First-principles data

hexagonal Co<sub>3</sub>Zn<sub>6</sub>Al<sub>4</sub> (P6<sub>3</sub>/mmc) | PBE | average volume per atom 13.9 Å3/atom
orthorhombic B<sub>2</sub>NP (Pmm2) | PBE+D3(BJ) | average volume per atom 12.0 Å3/atom
cubic ordered NaTa<sub>0.5</sub>Nb<sub>0.5</sub>O<sub>3</sub> (Fm-3m) | r²SCAN | average volume per atom 12.3 Å3/atom
WMo2Si6 (C222), -3% biaxial strain in the (001) plane | PBE | average volume per atom 13.0 Å3/atom
orthorhombic ordered In<sub>0.5</sub>Ga<sub>0.5</sub>P<sub>0.75</sub>As<sub>0.25</sub> (Pmm2), +1% axial strain in the [100] direction | PET-OMAD-S (machine-learned potential) | average volume per atom 23.4 Å3/atom
cubic Ba<sub>2</sub>AgSb (Fm-3m) | MACE-MPA-0 (machine-learned potential) | average volume per atom 37.5 Å3/atom
InGaAl2O6 (Cm), +1% biaxial strain in the (001) plane | LDA | average volume per atom 10.2 Å3/atom
rhombohedral VNb<sub>3</sub>N<sub>4</sub> (R-3m), under an applied pressure of 5 GPa | PBEsol | average volume per atom 9.9 Å3/atom
rhombohedral LiAgSbNbO<sub>6</sub> (R3) | SevenNet-l3i5+D3(BJ) (machine-learned potential) | average volume per atom 11.5 Å3/atom
Rb4CuVF8 (P4/mmm) | PBE+U | average volume per atom 17.9 Å3/atom
trigonal ordered Sn<sub>0.2</sub>Si<sub>0.8</sub>C (P3m1), under an applied pressure of 3 GPa | r²SCAN | average volume per atom 11.2 Å3/atom
spinel ZnCr<sub>2</sub>S<sub>4</sub> (Fd-3m), ferromagnetic (001) planes stacked antiferromagnetically | PBE | average volume per atom 17.9 Å3/atom; vs expt.: ZnCr2S4 (Fd-3m): volume = 17.72 Å³/atom (diffraction)
tetragonal ordered CuCd<sub>0.5</sub>Zn<sub>0.5</sub>O<sub>2</sub> (P4/mmm) | PBE | average volume per atom 11.0 Å3/atom
cubic Er<sub>6</sub>Ni<sub>16</sub>Al<sub>7</sub> (Fm-3m) | PBE | average volume per atom 14.7 Å3/atom
cubic Na<sub>6</sub>SbAsO<sub>8</sub> (P23) | MACE-MPA-0 (machine-learned potential) | average volume per atom 15.1 Å3/atom
NbMo2TaS8 (P-6m2), at 2 GPa | r²SCAN+D3(BJ) | average volume per atom 18.0 Å3/atom
hexagonal YAgO<sub>2</sub> (P6<sub>3</sub>/mmc) | PBE | average volume per atom 16.8 Å3/atom
orthorhombic TaVSe<sub>5</sub> (Cmmm) | PBEsol | average volume per atom 36.2 Å3/atom
cubic Sc<sub>2</sub>Zn<sub>3</sub>Sb<sub>4</sub> (P-43m), under an applied pressure of 1 GPa | LDA | average volume per atom 27.0 Å3/atom
orthorhombic TaWN<sub>2</sub> (Pmm2) | RPBE | average volume per atom 10.7 Å3/atom
monoclinic PtNi<sub>3</sub>GeSi<sub>3</sub> (Pm) | MACE-MPA-0 (machine-learned potential) | average volume per atom 13.3 Å3/atom
cubic CsRbAgBiCl<sub>6</sub> (F-43m) | r²SCAN | average volume per atom 31.2 Å3/atom
tetragonal WNi (P4/mmm), (001) biaxial strain, ε = -0.8% | rSCAN | average volume per atom 12.9 Å3/atom
tetragonal ordered ZnSe<sub>0.8</sub>Te<sub>0.2</sub> (I-4m2) | r²SCAN | average volume per atom 23.8 Å3/atom